Calculated properties

ThB6 (Pm-3m), (001) plane strained biaxially by +0.8% by DFT-r2SCAN → N(E) within ~0.2 eV of EF 0.221 states/eV per atom, strain-induced change in total energy 2.201 meV per atom, mean in-plane normal stress in the tension-positive convention 4.344 GPa
B1 FeO, (111) plane strained biaxially by +2.4% by DFT-r2SCAN → magnetic moment 2.00 μ_B/atom
PbTiGe2 (Pmm2), on the lattice of PbSiGe2 by RPBE → N(E) within ~0.2 eV of EF 0.555 states/eV per atom, avg. Fermi velocity vF 2.535 10⁵ m/s
Ga8PAs7 (Cm), under +1.8% shear between [001] and [010] by DFT-PBE (remark: doubtful: the gap is so narrow that the bands may be inverted) → average electron effective mass 0.02 m0
MgZn3O4 (I-42m), (100) plane strained biaxially by -1.5% by DFT-PBE → cell volume per atom 12.2 Å^3/atom
In2SeS, 2D sheet, -1.2% in-plane biaxial strain by HSE06@PBE → calculated direct gap Eg,dir 2.672 eV
CdHgZnS3 (P3m1) by DFT (LDA) → wavenumber of the lowest-lying optical phonon at the Brillouin zone centre (negative if imaginary) 29.27 1/cm
NbZr2Al3N6 (P3m1) by DFT-PBE → calculated density 5.976 g/cm3, mean nearest-neighbour distance 2.121 Å, unit-cell parameter a 3.043 Å, c lattice constant 15.26 Å, average first-shell bond length around the Al site 2.093 Å
Li2CoMn3O8 (R-3m), uniaxial strain ∥ [11-20]: +3% by DFT-PBE → cell volume per atom 9.7 Å^3/atom
AlGa4 (P4/nbm) by DFT-PBEsol → calculated density 5.559 g/cm3, unit-cell parameter a 5.598 Å, c lattice constant 5.832 Å, mean distance between the aluminum site and the 8 closest atoms 2.687 Å
AgCrS2 (R3m), uniaxial strain ∥ [0001]: +1% by r2SCAN+rVV10 → largest local spin magnetic moment μ_spin 3.037 μB; vs measured: unstrained AgCrS2 (R3m): ordered moment = 2.66 μB (for Cr, 1.5 K, neutron powder diffraction)
Pd3Co3Sn2 (R-3m) by PET-OMat-S (machine-learned potential) → wavenumber of the lowest-lying optical phonon at the Brillouin zone centre (negative if imaginary) 57.87 1/cm
Hf4CN3 (Pm-3m), (001) plane strained biaxially by +1% by DFT-r2SCAN → N(E) within ~0.2 eV of EF 0.262 states/eV per atom, strain-induced change in total energy 4.529 meV per atom, mean in-plane normal stress in the tension-positive convention 6.279 GPa
Ag2PdPbO4 (I-4m2) by DFT-PBEsol → N(E) within ~0.2 eV of EF 0.418 states/eV per atom
Ge2PBr, sheet, -2% biaxial strain in its plane by DFT-PBEsol → ionization potential 5.14 eV
TiGe (Fm-3m), with the lattice vectors of ZrGe by DFT (LDA) → N(E) within ~0.2 eV of EF 0.371 states/eV per atom, avg. Fermi velocity vF 3.253 10⁵ m/s, Hill-averaged shear modulus GH 22.89 GPa, VRH-averaged elastic modulus E 60.87 GPa, elastic stiffness constant C11 129.6 GPa, elastic stiffness constant C12 24.67 GPa
Ge3Si (R3m), under +3.6% shear between [0001] and [11-20] by PET-OMat-S (machine-learned potential) → wavenumber of the lowest-lying optical phonon at the Brillouin zone centre (negative if imaginary) 64.68 1/cm
ZrNb2CN2 (Immm) by DFT (LDA) → cell volume per atom 11.0 Å^3/atom
SrYGaO4 (I4mm) by WC → calculated direct gap Eg,dir 3.965 eV
In4P3As (Cm), (001) plane strained biaxially by +1% by DFT-PBEsol (remark: doubtful: the gap is so narrow that the bands may be inverted) → directionally averaged hole effective mass (harmonic mean) 0.072 m0
BiSbTe3, 2D sheet, uniaxial ΔL/L0 = +1.5% along the in-plane direction orthogonal to a shortest lattice vector by HSE06@PBE → ionization potential 5.29 eV
B2NP (R3m) by optB88-vdW → directionally averaged hole effective mass (harmonic mean) 0.323 m0, Hill-averaged shear modulus GH 183.0 GPa, VRH-averaged elastic modulus E 425.7 GPa, elastic stiffness constant C11 423.2 GPa, elastic stiffness constant C12 103.0 GPa
Rb2Se3 (Cmc21), [010] axis strained by -2.25%, remaining dimensions unchanged by DFT-PBEsol → mean nearest-neighbour distance 2.796 Å, min. Rb–1NN distance 3.334 Å, maximum first-shell Rb–neighbour separation r_max 3.893 Å
ReSTe (P-6m2) by PBE+D3(BJ) → unit-cell parameter a 3.296 Å, c lattice constant 12.72 Å, calculated density 9.601 g/cm3, mean nearest-neighbour distance 2.552 Å